Calculations on Mo₃Nb₂Hf [P4/mmm] with PET-OMAD-S (machine-learned potential) yield a volume per atom of 16.8 Å³/atom.
Calculations on SnHfS₄ [P3m1] (ε_biax = +1.5% in the (0001) plane, all other strains zero) with PBE0-1/3 yield a calculated smallest valence-to-conduction band gap at the same k-point of 3.876 eV.
With PBEsol, we obtain for FeMn₅ [P-62m] (shear strain of +2.25% between the [11-20] and [1-100] directions) a density of states N(E) averaged over approximately EF ± 0.2 eV of 1.240 states/eV per atom, a strain energy Es of 2.385 meV per atom and a τ_shear of 3.205 GPa.
With HSE06, we obtain for ordered Mg₀.₅Zn₀.₅O [P4/nmm] (pressure: 2 GPa) a calculated smallest valence-to-conduction band gap at the same k-point of 4.742 eV. In experiments on Mg0.5Zn0.5O (alloy, P63mc), the band gap is 4.5 eV (film).
With LDA, we obtain for Al₂Ru₃W [P4/mmm] (biaxial ε∥ = +2%, (100) plane) a density of states N(E) averaged over approximately EF ± 0.2 eV of 0.540 states/eV per atom.
Calculations on GaB2NP2 [P3m1] with PBEsol (remark: doubtful) yield an isotropic average of the lattice thermal conductivity tensor at 300 K of 122.8 W/m·K, a c-axis lattice thermal conductivity at 300 K of 72.89 W/m·K and an average lattice thermal conductivity of the isotopically pure crystal at 300 K of 133.3 W/m·K.
Calculations on BaSiP₂O₈ [C2/m] ([010] axis strained uniaxially by -2%) with B3LYP yield a calculated smallest valence-to-conduction band gap at the same k-point of 7.734 eV.
With r²SCAN, we obtain for Zr₂HfSc₃P₆ [C2/m] a lattice parameter along the a axis of 6.466 Å, a cell parameter along the b axis of 11.19 Å, a lattice constant c of 6.495 Å, a mass per unit volume of 5.107 g/cm^3, a ⟨dNN⟩ of 2.634 Å and a lattice parameter β (conventional cell) of 109.4 °.
With HSE06, we obtain for AgCuNb [P6₃/mmc] a heat of formation of 0.19 eV atom⁻¹.
With r²SCAN, we obtain for Zn₄BeS₅ [I-4m2] a mass per unit volume of 3.870 g/cm^3, a ⟨dNN⟩ of 2.276 Å, a lattice parameter along the a axis of 3.727 Å, a lattice constant c of 26.62 Å and a mean distance between the sulfur site and the 4 closest atoms of 2.292 Å.
With PBEsol, we obtain for AgRbS [P-6m2] an elastic modulus C33 of 44.47 GPa, an elastic modulus C44 of 14.34 GPa, a Voigt-Reuss-Hill Poisson ratio ν_VRH of 0.276, a polycrystalline longitudinal sound velocity of 3.634 km/s, a polycrystalline transverse sound velocity of 2.021 km/s and a θD from elastic constants of 225.6 K.
With HSE06, we obtain for InBa₂PO₆ [Fm-3m] (ε_biax = +2.25% in the (001) plane, all other strains zero) a calculated smallest valence-to-conduction band gap at the same k-point of 1.772 eV, a strain energy Es of 13.70 meV per atom and a mean biaxial stress (tension positive) of 7.407 GPa.
Calculations on ordered In₀.₂₅Al₀.₇₅N [Amm2] with r²SCAN yield a mass per unit volume of 4.495 g/cm^3, a ⟨dNN⟩ of 1.917 Å, a lattice parameter along the a axis of 3.193 Å, a cell parameter along the b axis of 6.420 Å, a lattice constant c of 9.076 Å and a mean distance between the nitrogen site and the 4 closest atoms of 1.965 Å.
With PBEsol, we obtain for ordered Ba₀.₅Sr₀.₅ZnIn [P-3m1] a volume per atom of 27.9 Å³/atom.
Calculations on Pt₂Ta [Immm] with TPSS yield a density of states N(E) averaged over approximately EF ± 0.2 eV of 0.521 states/eV per atom and a mean carrier speed at the Fermi energy of 6.075 10⁵ m/s.
With HSE06, we obtain for IrCo₃Nb₄ [I4/mmm] ([110] axis strained uniaxially by -3%) a calculated band gap of 0.00 eV.